Calculated properties

CaLaBi2O6 in Fm-3m
functional: DFT-PBE
lowest optical phonon frequency at Γ (imaginary shown as negative): -266.1 cm⁻¹

Sn2GeSiO8 in No. 6
functional: SevenNet-l3i5 (machine-learned potential)
lowest optical phonon frequency at Γ (imaginary shown as negative): 120.6 cm⁻¹

anti-CdI2-type Ta2C, -1.5% biaxial strain in the (0001) plane, other dimensions held
functional: PET-MAD-S 1.6 (machine-learned potential)
lowest optical phonon frequency at Γ (imaginary shown as negative): 117.0 cm⁻¹

rock-salt TiN, -1.5% biaxial strain in the (110) plane
functional: MEAM (force field)
lowest optical phonon frequency at Γ (imaginary shown as negative): 543.5 cm⁻¹

ordered Sn0.5Si0.5O2 in No. 216
functional: AM05
lowest optical phonon frequency at Γ (imaginary shown as negative): -142.3 cm⁻¹

rhombohedral BaTiO3, +3% biaxial strain in the (0001) plane
functional: DFT-PBEsol
lowest optical phonon frequency at Γ (imaginary shown as negative): 137.5 cm⁻¹
one-third of the trace of the high-frequency dielectric tensor: 5.606
directionally averaged long-wavelength refractive index: 2.368
linear birefringence (e-ray index minus o-ray index): -0.171
expt.: unstrained BaTiO3 (phase not stated): refractive index = 2.4 (single crystal, at 589 nm, described as isotropic); unstrained BaTiO3 (tetragonal perovskite, P4mm): electronic permittivity = 5.3 (single crystal, ellipsometry); unstrained BaTiO3 (tetragonal, P4mm): size of the birefringence = 0.055 (single crystal, 298 K, negative, n_c - n_a = -0.055)

Cd5ZnS3Se3 in No. 156
functional: MACE-MPA-0 (machine-learned potential)
lowest optical phonon frequency at Γ (imaginary shown as negative): 22.08 cm⁻¹

RuCuAl2 in No. 123, -2% biaxial strain in the (100) plane
functional: PET-OMat-S (machine-learned potential)
lowest optical phonon frequency at Γ (imaginary shown as negative): 147.1 cm⁻¹

CsHg4As3 in No. 123
functional: PET-MAD-S 1.6 (machine-learned potential)
lowest optical phonon frequency at Γ (imaginary shown as negative): -34.12 cm⁻¹

Mg2HfSnO6 in No. 87
functional: MACE-MPA-0 (machine-learned potential)
lowest optical phonon frequency at Γ (imaginary shown as negative): -276.3 cm⁻¹

FeCo2Pt3Ni2 in P4mm
functional: MACE-MPA-0 (machine-learned potential)
lowest optical phonon frequency at Γ (imaginary shown as negative): 55.90 cm⁻¹

In2Al3P2As3 in No. 44
functional: revPBE+D3(BJ)
lowest optical phonon frequency at Γ (imaginary shown as negative): 47.35 cm⁻¹